Calculated properties

At the r2SCAN level, InPd5 (P2/m, monoclinic) shows a volume of 16 Å³/atom.

At the optB86b-vdW level, RhNb (P2_1/m, monoclinic) shows a volume of 16 Å³/atom. Experimentally, RhNb (P4/mmm) has a volume of 15.38 Å³/atom (diffraction).

According to HSE06, Ba2InO4 (I4/mmm) has a volume of 17 Å³/atom.

At the LDA+SOC level, CaSrSb (I4/mmm, tetragonal) (at 4 GPa) shows a volume of 29 Å³/atom.

At the r²SCAN+SOC level, Cu2ZrGe (P6_3/mmc, hexagonal) shows a volume of 15 Å³/atom.

At the PET-MAD-S 1.6+D3(BJ) (machine-learned potential) level, LuNa3Cl6 (R3, rhombohedral) shows a volume of 25 Å³/atom.

At the vdW-DF3-opt2 level, ZnCdMg2O4 (P-4m2, tetragonal) shows a volume of 13 Å³/atom.

According to HISS, SnAgBaNaSe4 (I-4, tetragonal) has a volume of 29 Å³/atom.

At the PBEsol level, BaLaScHfO6 (R3) shows a volume of 15 Å³/atom.

At the PET-OMat-S (machine-learned potential) level, AlZn2AgTe4 (I-42m, tetragonal) shows a volume of 31 Å³/atom.

According to MACE-MPA-0 (machine-learned potential), RuCo2VTa2 (C2/m, monoclinic) has a volume of 14 Å³/atom.

According to PBEsol, BSiPN4 (R3, rhombohedral) (+4.5% biaxial strain in the (10-10) plane) has a volume of 13 Å³/atom.

According to PET-OMat-S (machine-learned potential), Ni3SnGe2 (P6/mmm, hexagonal) has a volume of 15 Å³/atom.

At the MS-PBEl level, TaCu (P4/nmm) shows a volume of 15 Å³/atom.

According to SCAN, marcasite-type RuN2 (+3% uniaxial strain along [001]) has a volume of 9 Å³/atom.

At the PET-MAD-S 1.6 (machine-learned potential) level, CsRbTe (P4/nmm) (+3% biaxial strain in the (001) plane) shows a volume of 57 Å³/atom.

According to AM05, BiCo4In4Sb3 (P-43m, cubic) has a volume of 19 Å³/atom.

At the PBEsol level, GeSe2O6 (P2_1/c, monoclinic) (+1% biaxial strain in the (100) plane) shows a volume of 14 Å³/atom.

At the r²SCAN+D4 level, Ga4BAs5 (R3m, rhombohedral) (-1% uniaxial strain along [11-20]) shows a volume of 21 Å³/atom.

According to HSE06, InZnNb4Hf4 (Cmmm, orthorhombic) has a volume of 20 Å³/atom.

According to r²SCAN+SOC, GaCuMgSr (R3m, rhombohedral) has a volume of 24 Å³/atom.

According to Stillinger-Weber (force field), ordered Cd0.5Zn0.5Se (R3m, rhombohedral) (-2% biaxial strain in the (0001) plane) has a volume of 24 Å³/atom.

According to OFR2, ordered NbW0.5Mo0.5 (Fm-3m, cubic) has a volume of 17 Å³/atom.

According to rVV10, V2ZrS4Se2 (P-3m1, trigonal) (-0.75% biaxial strain in the (0001) plane) has a volume of 21 Å³/atom.